Calculated properties

PBEsol gives tetragonal ordered AlP0.5Sb0.5 (No. 115) a θ_D from the mean sound velocity of 365.7 K.
PBE predicts that rock-salt NaBr (Fm-3m) has a Poisson's ratio (Hill) of 0.258, a polycrystalline longitudinal sound velocity of 3.339 km s⁻¹, an aggregate shear-wave velocity V_S of 1.908 km s⁻¹ and a θ_D from the mean sound velocity of 209.0 K. Measurements on it find a Poisson's ratio of 0.26, a longitudinal speed of sound of 3.284 km/s (298 K), a transverse speed of sound of 1.912 km/s (rock salt, 300 K, Hill average of single-crystal elastic constants, ultrasonic pulse) and a Debye temperature of 224 K (calorimetric, from low-temperature T^3 dependence).
r2SCAN predicts that fcc Ba has a N(E) within ~0.4 eV of E_F of 1.661 states/eV per atom.
MACE-MPA-0 (machine-learned potential) predicts that tetragonal IrRu (No. 123) (using the NbIr cell parameters) has a bulk modulus B_0 of 164 GPa.
PBE predicts that tetragonal AlBN2 (No. 115) (shear strain of +4.5% between the [001] and [100] directions) has a hole effective mass m_h* harmonically averaged over directions of 1.239 m₀.
r2SCAN gives delta-H2Ti (No. 225) (+1% biaxial strain parallel to (001)) a basal-plane ρλ of 13.44 10⁻¹⁶ Ω m², a ρλ along the c-axis of 13.40 10⁻¹⁶ Ω m², an energy difference ΔE with respect to the unstrained lattice of -1.721 meV/atom and a mean biaxial stress (tension positive) of -2.095 GPa.
GW (G₀W₀@PBE) predicts that antifluorite Li2Te (pressure: 1.5 GPa) has a calculated E_g of 3.5 eV.
PBEsol predicts that InAl2P2Sb (I-4m2) has an electron band mass of 0.19 m₀.
PBEsol predicts that rhombohedral B6P (No. 166) has a calculated minimum direct band gap of 2.422 eV.
PBEsol gives B2 AgCd an a of 3.307 Å, a ρ of 10.12 g/cc and a mean nearest-neighbour distance of 2.864 Å. When it is measured, a = 3.33 Å (β', B2, phase below 210 °C).
PBEsol predicts that α-GeTe (R3m) (-3% biaxial strain in the (0001) plane, other dimensions held) (remark: without LO-TO splitting) has a top zone-centre optical mode of 118 cm⁻¹. As measured, unstrained GeTe (rhombohedral ferroelectric, R3m) has a highest zone-centre phonon of 127 cm⁻¹ (Raman scattering).
r2SCAN predicts that TaWMo2 (Fm-3m) has a softest optical mode frequency at q = 0 (negative if unstable) of 165.7 cm⁻¹, a λ_ep of 0.241 and an electron mean free path λ (300 K) of 18.53 nm.
PBEsol predicts that SrGaSiH (P3m1) (remark: doubtful) has a mean nearest-neighbour distance of 2.097 Å.
PBEsol predicts that rock-salt OSr (No. 225) has an average κ_L at 300 K of 12.43 W/(m·K) and a mean phonon thermal conductivity κ_ph at 300 K, excluding phonon-isotope scattering of 12.47 W/(m·K). In experiments on it, the thermal conductivity is 0.12 W/(cm K) (rocksalt, 298 K).
PET-MAD-S 1.6+D3(BJ) (machine-learned potential) gives rock-salt FLi an atomic volume of 8 A^3/atom. In experiments on it, the volume is 8.17 Å³/atom (diffraction).
r2SCAN+rVV10 predicts that ScAlN2 (P-4m2) has an atomic volume of 12 A^3/atom.